Y2CuGa8 in P4/mmm was studied in r²SCAN, where its volume equals 18.3 Å³ per atom.

Within r²SCAN, ordered Pd<sub>2</sub>Ge<sub>0.75</sub>Si<sub>0.25</sub> in P-6m2 is found to have a volume of 14.8 Å³ per atom.

Within revPBE, B1 hafnium monocarbide is found to have a volume of 12.7 Å³ per atom.

Within GGA-PBE, Nb<sub>2</sub>AlKO<sub>6</sub> in P4/mmm is found to have a volume of 13.0 Å³ per atom.

Within PET-MAD-S 1.6+D3(BJ) (machine-learned potential), Al<sub>2</sub>YLaO<sub>6</sub> in R32 is found to have a volume of 10.4 Å³ per atom.

Sb3O7F in Cmmm (+1% biaxial strain in the (010) plane) was studied in GGA-PBE, where its volume equals 12.7 Å³ per atom.

GaAg<sub>2</sub>Ba in R-3m ((0001) in-plane biaxial strain of +0.5%) was studied in PET-MAD-S 1.6 (machine-learned potential), where its volume equals 26.5 Å³ per atom.

ordered Hf<sub>0.5</sub>Zr<sub>0.5</sub>O<sub>2</sub> in P-4m2 ((001) in-plane biaxial strain of +1.6%) was studied in PET-MAD-S 1.6 (machine-learned potential), where its volume equals 11.5 Å³ per atom.

ZrTl in P4/nmm was studied in GGA-PBEsol, where its volume equals 22.8 Å³ per atom.

Within DFT-LDA, CoV<sub>2</sub>InH<sub>6</sub> in Amm2 is found to have a volume of 7.3 Å³ per atom.

Within MS2, K3Cl2Br in P-6m2 is found to have a volume of 32.7 Å³ per atom.

Within GGA-PBEsol, ordered In<sub>0.5</sub>Ga<sub>0.5</sub>P<sub>0.5</sub>Sb<sub>0.5</sub> in Pm is found to have a volume of 26.8 Å³ per atom.

strontium zinc tungstate in P2<sub>1</sub>/c was studied in MACE-MPA-0 (machine-learned potential), where its volume equals 13.1 Å³ per atom. As measured, it has a volume of 12.52 Å³/atom (diffraction).

Within MACE-MPA-0 (machine-learned potential), PtSr<sub>2</sub>O<sub>2</sub>S<sub>2</sub> in Imm2 is found to have a volume of 19.8 Å³ per atom.

Within MACE-MPA-0 (machine-learned potential), HgZnSeTe in R3m is found to have a volume of 24.5 Å³ per atom.

gallium(III) arsenide in P6<sub>3</sub>/mmc was studied in CHGNet 0.3.0 (machine-learned potential), where its volume equals 20.3 Å³ per atom. As measured, GaAs (F-43m) has a volume of 22.59 Å³/atom (diffraction).